Calculated properties

MACE-MPA-0 (machine-learned potential) predicts that MnCo2Al [#225] has a formation energy of -0.38 eV/atom. Experiment gives MnCo2Al (alloy, Pm-3m) a formation enthalpy of -110.4 kJ/mol (298 K, high-temperature direct synthesis calorimetry). r2SCAN+D3(BJ) gives Cu2CdCl4 [#111] a formation energy of -0.87 eV/atom. r2SCAN+D3(BJ) predicts that MgAl2Se4 [#121] has a formation energy of -1.14 eV/atom. PET-MAD-S 1.6 (machine-learned potential) gives HfPd2Al [#194] a formation energy of -0.85 eV/atom. SOGGA predicts that KAgN2S6 [#160] has a formation energy of 0.28 eV/atom. r2SCAN+D3(BJ) predicts that Sr6AsN [#12] has a formation energy of -0.60 eV/atom. r²SCAN predicts that Cs2AlH5 [#123] has a formation energy of -0.32 eV/atom. MACE-MPA-0 (machine-learned potential) gives LaAuZn2 [#160] a formation energy of -0.48 eV/atom. PET-OMat-S (machine-learned potential) gives Ca2PdSe [#166] a formation energy of -1.19 eV/atom. r2SCAN+rVV10 predicts that CdGeBr6 [R-3] has a formation energy of -0.85 eV/atom. r²SCAN predicts that LuScN2 [#160] has a formation energy of -2.12 eV/atom. optB88-vdW predicts that HfZrRuZn [#139] has a formation energy of -0.47 eV/atom. SevenNet-0 (machine-learned potential) predicts that Na2BiInTe4 [#10] has a formation energy of -0.58 eV/atom. rVV10+SOC gives CsRbLi4AsP [#25] a formation energy of -0.61 eV/atom. MS-B86bl gives BiSbNb2O8 [#82] a formation energy of -1.93 eV/atom. r²SCAN gives CdI3 [#5] a formation energy of -0.71 eV/atom. optB88-vdW gives AgIn2Sb [#8] (remark: doubtful: it includes the strain energy of another functional's geometry) a formation energy of 0.15 eV/atom. r2SCAN+D3(BJ)-ATM gives Rb3NaLiI5 [#44] a formation energy of -1.77 eV/atom. PBEsol predicts that Re3Sn [#223] has a formation energy of 0.67 eV/atom. PBEsol predicts that SrCaMgTe3 [#15] has a formation energy of -1.37 eV/atom. optB88-vdW gives In3P2N [#44] a formation energy of -0.13 eV/atom. WC predicts that ScPdCdZn [#216] has a formation energy of -0.47 eV/atom. PET-MAD-S 1.6+D3(BJ) (machine-learned potential) gives NaInSTe [#9] a formation energy of -0.94 eV/atom. HSE06 predicts that Li3PO4 [#215] has a formation energy of -2.40 eV/atom. Experimentally, Li3PO4 (phase not stated) has a formation enthalpy of -2095.8 kJ/mol (298.15 K). r²SCAN gives TaVGe2Si2 [#38] a formation energy of -0.19 eV/atom. PBEsol predicts that Sr2Ni2Ru2Si3Ge [#5] has a formation energy of -0.62 eV/atom. mBEEF predicts that ordered W0.75Mo0.25C [#187] (remark: doubtful: it includes the strain energy of another functional's geometry) has a formation energy of -0.09 eV/atom. PBEsol gives Mo2NiSi2 [P4/mbm] a formation energy of -0.37 eV/atom. PET-OMat-S (machine-learned potential) predicts that SnGe5Se5Te [#156] has a formation energy of -0.23 eV/atom. PET-OMat-S (machine-learned potential) gives Cs3TaSeTe3 [#160] a formation energy of -0.93 eV/atom. mBEEF predicts that Sc6As3TeSe2 [#12] has a formation energy of -1.55 eV/atom. PBEsol gives HfZr3Mo4N4 [#107] a formation energy of -1.26 eV/atom.